With rVV10, we obtain for hexagonal CeNi₂Al₃ (P6/mmm) a lattice constant a of 5.302 Å and a lattice constant c of 4.059 Å. In experiments on it, a = 5.28, c = 4.04 Å (CaCu5 type superstructure). Calculations on omeiite (OsAs₂) (Pnnm) with BLYP yield a volume of 18.4 Å³/atom. Measurements on OsAs2 (Pnnm) find a volume of 16.82 Å³/atom (diffraction). With vdW-DF-cx, we obtain for zinc-blende BP (F-43m) a TO phonon at Γ of 804 cm⁻¹. Experiment gives it a zone-centre TO phonon of 101.7 meV (zincblende, 300 K). Calculations on Mn2Al3Si3O11(OH)3 (P21/m) with r2SCAN+U, at 300 K with vibrations yield a volume of 9.2 Å³/atom. In experiments on it, the volume is 9.33 Å³/atom (diffraction). Calculations on monoclinic ThC₂ with BEEF-vdW yield a volume of 15.8 Å³/atom. When it is measured, the volume is 14.69 Å³/atom (diffraction). Calculations on spinel CdFe2O4 (Fd-3m) (on the r2SCAN+U structure) with HISS yield a calculated band gap of 4.37 eV. Experiment gives it a band gap of 2.3 eV. Calculations on NH₄Cl phase III with SCAN yield a volume of 9.2 Å³/atom. With BLYP, we obtain for rock-salt CaO (Fm-3m) a calculated band gap of 3.76 eV. In experiments on it, the band gap is 6.9 eV (direct, optical).